crystal & space group & case & method & volume [Å^3/atom] & experiment \\
\hline
Ga$_4$Au$_3$NiCa$_2$ & P-4m2 & under biaxial strain of +2.4% in the (100) plane & HSE06 & 19.9 & - \\
Al$_4$CuCoTi$_2$ & R-3m & - & EAM (force field) & 16.1 & - \\
K2Cd & P6/mmm & - & LDA & 37.7 & - \\
C$_3$H$_9$ClSn & P2$_1$/m & at a pressure of 2 GPa & PET-MAD-S 1.6+D3(BJ) (machine-learned potential) & 10.1 & - \\
PbCd$_2$S$_3$ & P-3m1 & - & MACE-MPA-0 (machine-learned potential) & 22.7 & - \\
elemental silicon-III & - & under uniaxial strain of +1.5% in the [110] direction & r²SCAN & 18.5 & unstrained Si (Ia-3): volume 18.26 Å³/atom (diffraction) \\
Cu$_2$SrGeSb$_2$ & P-3m1 & under biaxial strain of +2% in the (0001) plane & PET-MAD-S 1.6 (machine-learned potential) & 22.7 & - \\
TlY$_2$RbSe$_4$ & P-6m2 & under biaxial strain of +2% in the (11-20) plane & HSE06 & 30.7 & - \\
Zr3Ga3Al2 & Pmmm & - & PBEsol & 17.7 & - \\
YIr2Si2 & P4/nmm & +1.2% uniaxial strain along [001] & PET-OMat-S (machine-learned potential) & 16.9 & unstrained YIr2Si2 (P4/nmm): volume 16.12 Å³/atom (293 K, diffraction) \\
PtRu & Pmma & - & PBEsol & 14.2 & - \\
Al$_3$Co$_3$NbTa & P4mm & under biaxial strain of -1% in the (001) plane & MS-B86bl & 13.7 & - \\
PbMo$_3$Nb$_3$Ge & R3 & - & WC & 16.9 & - \\
Cs2PbTe2 & Ibam & -2.4% biaxial strain in the (001) plane & PET-MAD-S 1.6 (machine-learned potential) & 49.4 & - \\
Ta$_5$PbC$_3$Ge$_3$ & P3m1 & - & PET-MAD-S 1.6 (machine-learned potential) & 18.0 & - \\
WTaSi & P-62m & - & PET-OMat-S (machine-learned potential) & 15.5 & - \\
ordered CdSe$_{0.25}$S$_{0.25}$Te$_{0.5}$ & I-4 & - & SevenNet-l3i5 (machine-learned potential) & 31.9 & - \\
VNa$_2$RbO$_4$ & I-42m & - & SCAN+rVV10 & 15.2 & - \\
Nb$_9$AsO$_{25}$ & P4/n & under uniaxial strain of +3% in the [110] direction & HSE06 & 13.6 & - \\
Al$_8$Cu$_2$Ni$_3$Rh$_3$ & P4/mmm & - & HSEsol & 12.4 & - \\
InTe & Fm-3m & -1% uniaxial strain along [110] & PBEsol & 29.1 & unstrained InTe (Fm-3m): volume 29.22 Å³/atom (diffraction) \\
NiPt$_3$Fe$_4$ & C2/m & - & EAM (force field) & 12.3 & - \\
RuO$_2$ (ruthenia) & P4$_2$/mnm & under biaxial strain of +1% in the (110) plane & r²SCAN & 10.6 & unstrained RuO2 (P42/mnm): volume 10.45 Å³/atom (diffraction) \\
CaSi$_4$O$_4$ & I4$_1$/amd & - & HSE06 & 21.4 & - \\